Within PET-OMat-S (machine-learned potential), monoclinic SnWO5 in #6 is found to have a modulus of rigidity (Hill average) of 65.73 GPa, a Young's modulus (Voigt–Reuss–Hill average) of 166.5 GPa, a Poisson's ratio νH in the Hill approximation of 0.267, a polycrystalline P-wave velocity of 5.691 km/s, an isotropic aggregate VS of 3.210 km/s and a ΘD (elastic) of 438.7 K.

Within PBE, rhombohedral SrTiO3 in #160 is found to have an elastic stiffness coefficient c33 of 234.0 GPa, an elastic stiffness coefficient c44 of 38.54 GPa, a Poisson's ratio νH in the Hill approximation of 0.307, a polycrystalline P-wave velocity of 6.452 km/s, an isotropic aggregate VS of 3.403 km/s and a ΘD (elastic) of 490.3 K. When SrTiO3 (Pm-3m) is measured, the Poisson's ratio is 0.23 and the Debye temperature is 490 K. When SrTiO3 (perovskite, Pm-3m) is measured, the longitudinal speed of sound is 8.03 km/s (isotropic aggregate value) and the transverse speed of sound is 4.77 km/s (isotropic aggregate value).

SmLaRh2Pt2 in Imm2 was studied in PBEsol, where its volume equals 18.4 Å³ per atom.

Within LDA, TiS2 in P-3m1 (+3% biaxial strain in the (0001) plane) (remark: doubtful) is found to have a N(E) within ~0.2 eV of EF of 0.175 states/eV per atom.

rhombohedral TaAl5 in #167 (uniaxial strain ∥ [0001]: +2.25%) was studied in PBEsol, where its unit cell dimension a equals 4.982 Å, its lattice constant c equals 27.04 Å, its density equals 5.414 g cm⁻³, its mean nearest-neighbor separation equals 2.763 Å, its shortest Ta nearest-neighbour distance equals 2.787 Å and its maximum distance from Ta to its first-shell neighbors equals 2.878 Å.

Within PBE, monoclinic MgTi2P2O10 in #14 (remark: doubtful) is found to have a me* of 3.36 m0.

Within LDA, SiO2 in Pccn is found to have a computed Eg (direct) of 5.557 eV. When SiO2 (P42/mnm) is measured, the optical gap is 8.75 eV (single crystal, 290 K, optical absorption threshold).

LiZnBiS4 in I-4 (at 0.5 GPa) was studied in PBE, where its volume equals 24.6 Å³ per atom.